Computed values

HfGeN2O in I4mm by HLE17 (remark: doubtful: the gap is so narrow that the bands may be inverted) => direction-averaged hole mass mh (harmonic mean) 0.694 m_0
BaCaCu2Ga2 in P-3m1 by r²SCAN => ΔHf -0.3 eV/atom
Li3BN2 in P4_2/mnm, #136, at 15 GPa by GGA-PBEsol => lattice constant a 4.491 angstrom, lattice constant c 4.672 angstrom, volumetric mass density 2.102 g/cm³, average distance from each atom to its closest neighbor 1.635 angstrom, min. B–1NN distance 1.328 angstrom, d_max from B to its first coordination shell 1.328 angstrom [measured: Li3BN2 (P42/mnm) at ambient pressure: a = 4.644, c = 5.259 Å (diffraction); Li3BN2 (α, tetragonal, P42212) at ambient pressure: density = 1.75 g/cm³ (experimental density)]
HfTa3Nb4 in P4/mmm, #123 by HSE => DOS near EF (about ±0.2 eV) 1.241 states/eV per atom